With LDA, we obtain for the (110) tetragonal intermetallic Ru2CoNi2Al5 surface (P4mm, tetragonal) (6.2 Å thick film) (remark: doubtful: it includes the strain energy of another functional's geometry) a surface energy of 2.46 J/m2. Calculations on trigonal intermetallic Pt7Ni2 (P-31m, trigonal) with r2SCAN yield a volume of 14.6 Å³/atom. With r2SCAN+rVV10, we obtain for monoclinic Ge2BiSb3Te8 (Cm, monoclinic) a lattice constant a of 7.387 Å, a lattice constant b of 4.267 Å and a lattice constant c of 28.04 Å. Calculations on lanthanum substituting for zirconium in rhombohedral Al4Zr2C5 (aluminum zirconium carbide) (R-3m, rhombohedral) (1 out of 8) with AM05 yield a density of states within about 0.4 eV of the Fermi level of 0.216 states/eV per atom. Calculations on iron substituting for zinc (site 4 of 4) in trigonal HgZn2Se3 (mercury zinc selenide) (P3m1, trigonal) (1 out of 12) with PBE0-1/3 yield a net spin moment of the cell of 4 μB and a largest spin moment on one atom of 3.600 μB. With r2SCAN, we obtain for a neutral In vacancy in Ti4InGeC2 (P-6m2) (32-atom cell, from the pure elements) a formation energy of 2.46 eV. With optPBE-vdW, we obtain for In3AlAs2Sb2 (Pmm2) a calculated gap between filled and empty levels of 0.026 eV. Calculations on B substituting for Zn in wurtzite ZnSe (P63mc) (1 in 18) with SevenNet-0 (machine-learned potential) yield a substitution energy of 2.39 eV. With PBEsol, we obtain for gold substituting for magnesium in calcium titanate-type MgAl2O4 (1 out of 10) a substitution energy of 8.02 eV. With PBEsol, we obtain for monoclinic Cu2SnTe3 (copper tin telluride) (Cc, monoclinic) a mean distance from Te to its 4 nearest neighbours of 2.637 Å. Calculations on tetragonal YRu2GeP (I4mm, tetragonal) with r2SCAN yield a lattice constant a of 4.124 Å and a lattice constant c of 9.730 Å. Calculations on orthorhombic Bi4O4TeS (Cmmm, orthorhombic) with r2SCAN yield a formation energy of -1.00 eV/atom. With HSEsol, we obtain for a (110)-cut slab of intermetallic MnFe2PdNi2 (around 7 Å in thickness, indices relative to the ordered structure's axes, outermost Mn exchanged for Pt) a work function of 4.56 eV. With BEEF-vdW, we obtain for As substituting for P in Ta4CoP (P4/mcc) (1 in 4) a substitution energy of 1.16 eV. Calculations on the (11-20) WC-type RuB surface (9.9 Å thick film) with WC yield a work function of 4.48 eV. Calculations on gallium substituting for aluminum (site 3 of 4) in monoclinic intermetallic TiNi2Al5 (P2/m, monoclinic) (1 out of 20) with r2SCAN yield a density of states within about 0.4 eV of the Fermi level of 0.551 states/eV per atom. With vdW-DF-C09, we obtain for monoclinic K2ZnTe2 (potassium zinc telluride) (C2/c, monoclinic) a calculated widest gap near the Fermi level of 2.181 eV and a calculated gap between filled and empty levels of 2.181 eV. Experimentally, K2ZnTe2 (Ibam) has a band gap of 3.0 eV (powder, optical). Calculations on a (11-20)-cut slab of Ti2GaN (titanium gallium nitride) (around 9 Å in thickness, indices relative to the ordered structure's axes, outermost Ti exchanged for Fe) with r2SCAN yield a calculated band gap of 0.00 eV. Calculations on a neutral Mg vacancy (site 1 of 2) in Mg3HfTi2N6 (C2/m) (48-atom cell, from the pure elements) with PET-OMat-S (machine-learned potential) yield a formation energy of 4.89 eV. Calculations on magnesium substituting for zinc in tetragonal intermetallic ZnSn2 (I4/mcm, tetragonal) (1 out of 8) with PET-OMAD-S (machine-learned potential) yield a substitution energy of -0.38 eV. Calculations on a neutral missing aluminum atom (site 2 of 4) in trigonal Ga4Al4Se7S (P3m1, trigonal) (pure-element reservoirs, 48-atom supercell) with LDA (remark: doubtful: it includes the strain energy of another functional's geometry) yield a formation energy of 2.58 eV. With HISS, we obtain for a freestanding sheet of Cu2Sb2Se5 a density of states within about 0.4 eV of the Fermi level of 0.441 states/eV per atom. With LDA, we obtain for tetragonal Ru4GeSi3 (P4/mmm, tetragonal) a density of states within about 0.4 eV of the Fermi level of 0.174 states/eV per atom. With PET-MAD-S 1.6+D3(BJ) (machine-learned potential), we obtain for iodine substituting for sulfur (site 1 of 2) in monoclinic Zn5S2SeTe2 (Cm, monoclinic) (1 out of 6) a substitution energy of 1.28 eV. With LDA, we obtain for tetragonal Li2HgSiSe4 (I-42m, tetragonal) an electron effective mass of 0.16 m_e. Calculations on a freestanding sheet of monoclinic HfTiSSe3 (Pm, monoclinic) (N = 2 layers) with r2SCAN+D3(BJ) yield an ionization potential of 5.65 eV. Calculations on Hf substituting for Sc (3-fold site) in Sc3P2Bi (P63/mmc) (1 in 18) with r2SCAN yield a density of states within about 0.4 eV of the Fermi level of 0.367 states/eV per atom. Calculations on Si substituting for Te in ZnTe (F-43m) (1 in 16) with DD-RSH-CAM yield a calculated widest gap near the Fermi level of 1.974 eV and a calculated gap between filled and empty levels of 0.000 eV. Experiment gives undoped ZnTe (F-43m) a band gap of 2.3 eV (300 K). With HSE06, we obtain for aluminum substituting for germanium in orthorhombic Ni5CuGe2 (nickel copper germanide) (Pbam, orthorhombic) (1 out of 8) a substitution energy of -0.87 eV. With HISS, we obtain for a neutral missing gallium atom (next to 1 Ga, 2 S and 1 Te) in a sheet of Ga2TeS (calculated in a cell of 32 atoms) (remark: doubtful) an ionization potential of 6.23 eV. With LDA, we obtain for molybdenum substituting for vanadium in tetragonal Cd2InVAs4 (cadmium indium vanadium arsenide) (I-4, tetragonal) (1 out of 4) (remark: doubtful: it includes the strain energy of another functional's geometry) a substitution energy of 0.72 eV. Calculations on Ge substituting for Bi in Zr6RhBi2 (P-62m) (1 in 6) with r2SCAN yield a density of states within about 0.4 eV of the Fermi level of 0.806 states/eV per atom.